Simulation summary

According to DFT (PBEsol), the (11-20) surface of ScAlP2 (P3m1) (6.0 Å film) has an ionization potential (IP) of 4.90 eV.

According to DFT (PBEsol), the (11-20) surface of CoRhAl (P3m1) (6.7 Å film) has a mean NN distance of 2.430 Å, a slab thickness d between the centres of the outermost atoms of 5.588 Å and a minimum nearest-neighbour distance of 2.346 Å.

According to PET-MAD-S 1.6 (machine-learned potential), InGaNSb (R3m) has a bulk modulus B0 of 69 GPa.

At the DFT (PBEsol) level, wurtzite cadmium sulphide shows a length of lattice vector a of 4.129 Å and a lattice parameter c of 6.720 Å. Experiment gives it a = 4.139, c = 6.719 Å (X-ray diffraction).

According to HSE06+D3(BJ), the (11-20) surface of HgCd2S2Se (P3m1) (6.3 Å film) has a calculated electronic band gap of 2.27 eV.

According to DFT (PBE), the (010) surface of InSb (Pmmn) (15.2 Å film) has a mean NN distance of 2.975 Å, a slab thickness d between the centres of the outermost atoms of 12.17 Å and a minimum nearest-neighbour distance of 2.935 Å.

According to mBJ, Sn on the Mn site in lithium manganese(III) oxide (LiMnO2) (P2/c) (on 1 of 8 sublattice sites) has a total magnetic moment per cell of 3 μ_B and a largest on-site spin moment of 3.820 μ_B.

According to MACE-MPA-0 (machine-learned potential), Na4Mg2SeS3 (Fmm2) has a vt (polycrystal) of 2.627 km s⁻¹ and an elastic Debye temperature θD of 292.6 K.